Calculations on neutral V_O (next to 2 Ge and 1 Si) in ordered Si0.5Ge0.5O2 (Cmmm) (24-site supercell) with GGA-PBE yield a computed widest gap near the Fermi level of 1.984 eV and a computed gap between filled and empty levels of 1.984 eV.
With r2SCAN+rVV10, we obtain for WSeTe (P3m1) a computed widest gap near the Fermi level of 0.364 eV and a computed gap between filled and empty levels of 0.364 eV.
Calculations on C_N in Li4NH (I41/a) (1 out of 10) with r²SCAN yield a computed widest gap near the Fermi level of 0.998 eV and a computed gap between filled and empty levels of 0.998 eV.
With PBE0@PBE, we obtain for GaAl3B2N6 (Cm) a computed widest gap near the Fermi level of 6.078 eV and a computed gap between filled and empty levels of 6.078 eV.
Experimentally, undoped WO3 (monoclinic, P21/c) has a band gap of 2.8 eV. With PBE0, we obtain for N_O (next to 1 W) in tetragonal WO3 (P4/ncc) (doped with 8.33% nitrogen) (remark: doubtful) a computed widest gap near the Fermi level of 0.984 eV.
Calculations on P_S in a sheet of MoSTe (doped with 8.33% phosphorus) with HSE yield a computed widest gap near the Fermi level of 0.825 eV, a computed gap between filled and empty levels of 0.716 eV, a net spin moment of the cell of 1 μB and a largest spin moment on one atom of 0.183 μB.
Calculations on Al6P2AsSb3 (Pmm2) with r²SCAN yield a computed widest gap near the Fermi level of 1.196 eV and a computed gap between filled and empty levels of 1.196 eV.
When ZnLa2TiO6 (P21/c) is measured, the band gap is 3.9 eV (powder, diffuse reflectance). Calculations on ZnLa2TiO6 (R-3) with HSE yield a computed widest gap near the Fermi level of 4.832 eV and a computed gap between filled and empty levels of 4.832 eV.
Experiment gives MgZn2O3 (alloy, P63mc) a band gap of 3.99 eV (film, optical transmission). With r2SCANh, we obtain for Ag_Zn (site 4 of 4) in MgZn2O3 (P3m1) (1 out of 12) a computed widest gap near the Fermi level of 2.266 eV and a computed gap between filled and empty levels of 0.000 eV.
Calculations on neutral V_S (next to 1 Ag) in Na6LiAgS4 (P-1) (24-site supercell) with GGA-PBEsol yield a computed widest gap near the Fermi level of 1.272 eV and a computed gap between filled and empty levels of 1.272 eV.
Calculations on neutral Al_Ga (site 1 of 5) in Ga5AlN6 (Cm) (24-site supercell) with GGA-PBE yield a computed widest gap near the Fermi level of 2.200 eV and a computed gap between filled and empty levels of 2.200 eV.
Calculations on ordered Ge0.5Si2.5N4 (Pm) with HSE06@PBE yield a computed widest gap near the Fermi level of 5.718 eV and a computed gap between filled and empty levels of 5.718 eV.
Calculations on Pb_Ga in ScGa2AlN4 (P-42m) (1 out of 8) with GGA-PBEsol yield a computed widest gap near the Fermi level of 1.369 eV and a computed gap between filled and empty levels of 0.000 eV.
When undoped YNbO4 (monoclinic fergusonite, C2/c) is measured, the band gap is 4.56 eV (powder, 300 K, diffuse reflectance). With HSE06@PBE, we obtain for Lu_Y in YNbO4 (P2/c) (1 out of 4) a computed widest gap near the Fermi level of 5.451 eV and a computed gap between filled and empty levels of 5.451 eV.
With GGA-PBEsol, we obtain for a neutral Zn-on-Te antisite (4-fold site) in Hg2ZnTe3 (C2) (under -2% of biaxial strain in the (100) plane (on the ordered crystal's own axes), 24-atom cell) a computed widest gap near the Fermi level of 0.304 eV and a computed gap between filled and empty levels of 0.304 eV.
Calculations on C_N (next to 3 Ge) in ordered Ge1.5Si1.5N4 (R3) (1 out of 16) with PBE+D3(BJ) yield a computed widest gap near the Fermi level of 1.407 eV and a computed gap between filled and empty levels of 1.097 eV.